First-principles data

- CaH2O2, sheet: LDA+U electron effective mass 0.71 m_e
- wurtzite zinc sulfide: GGA-PBE (remark: doubtful) electron effective mass 0.18 m_e [measured: electron mass = 0.28 m_e (experimental value quoted from Madelung's 1992 compilation)]
- CaB₂PtO₆ (R3̄), biaxially strained by +0.5% in the (101̄0) plane: SCAN (remark: doubtful) electron effective mass 2.37 m_e
- ordered SnS₁.₅Se₀.₅ (Imm2), uniaxially strained by -2.4% along [100]: GGA-PBEsol electron effective mass 0.35 m_e
- Sc₂InAl₃N₆ (Amm2): LDA (remark: doubtful) electron effective mass 0.31 m_e
- Sr2TiPbO6 (P4/mmm): GGA-PBE electron effective mass 0.22 m_e
- Mg4TeSe3 (R3m): r²SCAN electron effective mass 0.21 m_e
- GaAl2PAs2 (I-4m2), at 2 GPa: r²SCAN electron effective mass 0.34 m_e
- ordered Mg₀.₅Cd₀.₂₅Zn₀.₂₅O (P4mm): RPBE electron effective mass 0.23 m_e
- silica (Ima2): GLLB-SC electron effective mass 0.66 m_e [measured: SiO2 (amorphous): electron mass = 0.5 m_e (film, tunnelling effective mass, thermally grown thin oxide, Fowler-Nordheim tunnelling)]
- Li2HgSi2O6 (R-3): LDA electron effective mass 0.42 m_e
- Cs₂PbGeI₆ (P4/mmm), at a pressure of 1.5 GPa: AM05 electron effective mass 0.13 m_e